Calculated properties

Compound & Space group & System & Method & Remark & Result & experiment \\
\hline
MgZrTiO$_5$ & #36 & - & r²SCAN & - & cell volume per atom 12.4 Å³ per atom & - \\
K$_2$MgSiS$_4$ & #121 & - & MACE-MPA-0 (machine-learned potential) & - & E$_{form}$ -1.16 eV per atom & - \\
ZnS & #186 & uniaxial strain ∥ [1$\bar{1}$00]: -0.5% & CAM-B3LYP & - & calculated smallest direct gap 6.020 eV & unstrained ZnS (cubic, F-43m): band gap = 3.68 eV (298 K) \\
Be$_2$Zn & #227 & - & SCAN & - & calculated band gap 0.00 eV & - \\
NaCaLaCl$_6$ & #143 & - & HSE & without LO-TO splitting & highest Γ-point phonon frequency 236 1/cm & - \\
ScAl$_4$Sb$_3$P$_2$ & #1 & - & TASK & doubtful & average electron effective mass 0.48 m0 & - \\
NSe2O & P-1 & - & rVV10 & - & E$_{form}$ 0.21 eV per atom & - \\
ZrMoGe$_4$ & #65 & - & GGA-PBEsol & - & bulk resistivity at room temperature 20.7 μΩ-cm & - \\
Ga$_2$NAs & #156 & - & rSCAN & doubtful: the cell isn't fully relaxed & cell volume per atom 16.7 Å³ per atom & - \\
Sc$_3$Ga & #139 & - & GGA-PBEsol & - & E$_{form}$ -0.30 eV per atom & - \\
GeSi7 & I-42m & - & PBEsol on HSE06 bands + SOC & doubtful & direction-averaged μ$_e$ at 300 K 850.2 cm2/V·s; μ$_n$ (⊥ c, T = 300 K) 653.6 cm2/V·s; μ$_e$,∥c (300 K) 1244 cm2/V·s; mean μ$_e$ in the strained plane at 300 K 653.6 cm2/V·s; μ$_e$,⊥(300 K) along the strain-plane normal 1244 cm2/V·s; isotropically averaged hole mobility (T = 300 K) 758.1 cm2/V·s & - \\
Zn$_5$Se$_2$Te$_3$ & #119 & - & GGA-PBEsol & - & calculated band gap 1.04 eV & - \\
Mg$_3$BN$_3$ & #123 & - & B1WC & - & calculated smallest direct gap 1.511 eV & - \\
NaSr$_2$InBr$_6$ & #146 & - & GGA-PBEsol & - & K$_0$ 20 GPa & - \\
K$_2$BrClF$_2$ & #107 & - & r²SCAN0 & - & calculated band gap 4.80 eV & - \\
Li$_3$AgCl$_4$ & #160 & - & GGA-PBEsol & - & cell volume per atom 21.4 Å³ per atom & - \\
In$_2$Al$_2$SbAs$_3$ & #115 & uniaxial strain ∥ [001]: +0.75% & r²SCAN & - & strain energy 0.273 meV atom⁻¹; tension-positive uniaxial stress 0.437 GPa & - \\
PbMg$_2$H$_6$ & #123 & - & AM05+SOC & - & calculated band gap 0.92 eV & - \\
Mo$_3$Rh$_2$Co & #187 & - & MACE-MPA-0 (machine-learned potential) & - & C$_{44}$ 81.63 GPa; ν$_{VRH}$ 0.340; v$_L$ (polycrystal) 5.979 km s⁻¹; polycrystalline transverse sound velocity 2.945 km s⁻¹; Debye characteristic temperature from elastic data 405.7 K & - \\
CdZn$_4$Te$_5$ & #44 & - & SG4 & - & cell volume per atom 29.0 Å³ per atom & - \\
WS$_2$O & #191 & - & HSE & doubtful: the cell and its end members may not have kept one structure & formation energy referenced to the P6/mmm phases of WO$_3$ and WS$_3$ 3.758 meV atom⁻¹ & - \\
Cu$_2$CdSiS$_2$Te$_2$ & #42 & - & PET-OMat-S (machine-learned potential) & - & K$_0$ 55 GPa & - \\
BaPdLi$_2$ & #166 & - & LDA & - & lowest zone-centre optic mode frequency (negative when imaginary) -40.12 1/cm & - \\
β-TaNO & #14 & -2% equibiaxial strain in (001) & GGA-PBEsol & without LO-TO splitting & highest Γ-point phonon frequency 865 1/cm & unstrained TaNO (P21/c): highest zone-centre phonon = 835 cm⁻¹ (powder, Raman at ambient conditions) \\